HSE06 gives BaB2HfO6 (#148) (+2% uniaxial strain along [11-20]) (remark: without LO-TO splitting) an ω_max(Γ) of 1275 cm-1.

HSE06 predicts that W4Ti (#166) (on the lattice of TiTa4) (remark: without LO-TO splitting) has an ω_max(Γ) of 235 cm-1.

PET-MAD-S 1.6+D3(BJ) (machine-learned potential) gives cubic ZrBaO3 (+2% uniaxial strain along [001]) an average volume per atom of 14.9 Å³ per atom. In the lab, unstrained ZrBaO3 (Pm-3m) shows a volume of 14.73 Å³/atom (diffraction).

WC gives GeSiC2 (P-4m2) (at 4 GPa) an average volume per atom of 10.9 Å³ per atom.

r²SCAN predicts that NbSrNO2 (#99) has a minimum optical phonon frequency ω_min at the Γ point (imaginary modes negative) of 139.7 cm-1, an ε_∞ (isotropic average) of 4.944 and a mean long-wavelength refractive index of 2.223.

PBEsol+D3(BJ)+SOC predicts that MgCsRbBrCl3 (#107) (+1% biaxial strain in the (001) plane) (remark: without LO-TO splitting) has an ω_max(Γ) of 270 cm-1.

HSE06 gives SrHSCl (#186) a calculated lowest direct band-gap energy E_dir of 5.204 eV.

r2SCAN+D3(BJ) gives vulcanite CuTe (Pmmn) (+4.5% biaxial strain in the (001) plane, other dimensions held) (remark: doubtful) a DOS near E_F (about ±0.2 eV) of 0.412 states/eV per atom.

PBEsol predicts that Au2ZnGa2 (P-3m1) has a DOS near E_F (about ±0.2 eV) of 0.261 states/eV per atom, a direction-averaged Drude plasma frequency of 6.091 eV, an unscreened plasma energy in the basal plane of 6.017 eV, an intraband plasma frequency ω_p (E ∥ c) of 6.238 eV, a ρ_0λ averaged over transport directions of 13.40 10⁻¹⁶ Ω m² and a ρλ perpendicular to the c-axis of 14.21 10⁻¹⁶ Ω m².

HSE06 gives RbLi2OCl (P4/mmm) a calculated VBM–CBM gap of 3.53 eV.

PBEsol predicts that cubic perovskite SrFeO3 (Pm-3m) (+1.5% biaxial strain in the (110) plane) (remark: without LO-TO splitting) has an ω_max(Γ) of 531 cm-1. In the lab, unstrained SrFeO3 (cubic perovskite, Pm-3m) shows a highest zone-centre phonon of 559 cm⁻¹ (300 K, far-infrared ellipsometry).

r2SCANh gives CuNaC2 (#123) (+1% biaxial strain in the (110) plane) a calculated VBM–CBM gap of 1.80 eV.

PET-OMat-S (machine-learned potential) predicts that ZrCd3 (#123) has an average volume per atom of 21.7 Å³ per atom. When it is measured, the volume is 20.99 Å³/atom (diffraction).

HSE06 predicts that Zn2CaO3 (#71) has a calculated lowest direct band-gap energy E_dir of 3.552 eV.

HSE06 predicts that CuScTe2 (#113) has a calculated VBM–CBM gap of 1.00 eV.

HSE06 predicts that K3RbN4F2 (#8) has a DOS near E_F (about ±0.4 eV) of 0.331 states/eV per atom and an energy of mixing ΔE_mix (reference states: K2N2F and Rb2N2F, both in space group C2/m) of 3.284 meV/atom.

PET-OMat-S (machine-learned potential) predicts that LiF (Fm-3m) (-0.8% biaxial strain in the (110) plane) has an elastic strain energy of 0.449 meV/atom and a half-trace of the in-plane stress tensor (compression negative) of -1.105 GPa.

SG4 predicts that TiAlSi (P-62m) has a DOS near E_F (about ±0.2 eV) of 0.824 states/eV per atom.

PBEsol predicts that Ag2SiS3 (C2/c) has a hole effective mass (harmonic mean over directions) of 1.433 m0.

evGW@r2SCAN gives HgMgS2 (#156) a calculated VBM–CBM gap of 1.98 eV.

r²SCAN predicts that AlGa2InP4 (#115) has a length of lattice vector a of 3.930 Å, a unit-cell parameter c of 11.18 Å, a D_calc of 3.896 g/cc, a mean nearest-neighbour distance of 2.392 Å, a minimum first-shell distance around P of 2.372 Å and a longest P–neighbour distance in the first coordination sphere of 2.519 Å.

r²SCAN gives GaPt3 (#166) a DOS near E_F (about ±0.4 eV) of 0.571 states/eV per atom and a highest Γ-point phonon frequency of the simulation cell of 204.1 cm-1.

PBE0 predicts that RbKH2F4 (#97) has a calculated lowest direct band-gap energy E_dir of 9.776 eV.

r²SCAN predicts that Na2CdTiO4 (I-4) has an electron effective mass of 0.65 m0.